First-principles data

With HSE06, we obtain for Na₄Ba₂SrCaBi₄ in C2/m a theoretical smallest direct gap of 0.508 eV and a hole mass (harmonic mean over directions) of 0.105 m_e.

Calculations on Al₄CO₄ in Cmc2₁ ([100] axis strained uniaxially by -1%) with v2-sregTM yield a theoretical smallest direct gap of 4.045 eV.

Calculations on PbRuO₃ in P2₁/m (at 8 gigapascals) with mBJ yield a theoretical smallest direct gap of 0.521 eV.

Calculations on NaGaCl₃Br in Cm ([010] axis strained uniaxially by -2.4%) with PBEsol yield a theoretical smallest direct gap of 3.674 eV.

With HSE06, we obtain for InGa₆As₅Sb₂ in Imm2 a theoretical smallest direct gap of 0.483 eV.

With SCAN+rVV10, we obtain for Sr₂Nb₂O₇ in C2/m a theoretical smallest direct gap of 4.755 eV. When Sr2Nb2O7 (layered perovskite, Cmc21) is measured, the band gap is 3.9 eV.

With r2SCANh, we obtain for RhSnTe in P21/c (+1.5% biaxial strain in the (010) plane) a theoretical smallest direct gap of 0.847 eV.

Calculations on hexagonal La₂O₃ in P3̄m1 (+3.6% [112̄0]/[11̄00] shear strain) with r2SCANh yield a theoretical smallest direct gap of 5.220 eV, an energy relative to the unstrained cell of 2.867 meV/atom and a shear stress of 1.601 GPa. When La2O3 (C-form, Ia-3) is measured, the optical gap is 5.6 eV (film, onset of strong absorption, UV absorption edge).

Calculations on ZnSnCl₆ in R3̄ (+3% biaxial strain parallel to (0001)) with DSH yield a theoretical smallest direct gap of 4.036 eV.

Calculations on R-Nb2O5 in C2/m (+1.5% biaxial strain in the (100) plane, other dimensions held) with DD-r2SCANH yield a theoretical smallest direct gap of 5.378 eV. Experimentally, unstrained Nb2O5 (orthorhombic T-phase, Pbam) has a band gap of 3.42 eV (powder, UV-vis spectroscopy).

Calculations on RuO₄ in C2/c (under biaxial strain of -3% in the (100) plane, other dimensions fixed) with GW (G₀W₀@r2SCAN) yield a theoretical smallest direct gap of 4.657 eV.

With PBEsol, we obtain for K₃SiTe₃ in C2/m a theoretical smallest direct gap of 2.031 eV.